Q: What does BLYP give for Mg$_{4}$La$_{5}$Al (P4/mmm)?
A: The density of states within about 0.2 eV of the Fermi level is 1.017 states/eV per atom.

Task: estimate the mBEEF result for CaPbMo$_{2}$O$_{8}$ (I$\bar{4}$).
Answer: energy of formation -2.42 eV/atom

Measurements on SrMoO4 (I41/a) find a volume of 14.55 Å³/atom (diffraction).
Task: estimate the MS0 result for strontium molybdate (SrMoO$_{4}$) (I4$_{1}$/amd).
Answer: volume 17.0 Å³/atom

Task: estimate the PET-OMat-S (machine-learned potential) result for a neutral vacant Pt site (site 1 of 5) in Mn$_{3}$Pt$_{12}$Sn (P4/mmm) (32-atom host supercell, chemical potentials taken from the elemental phases).
Answer: defect formation energy 1.60 eV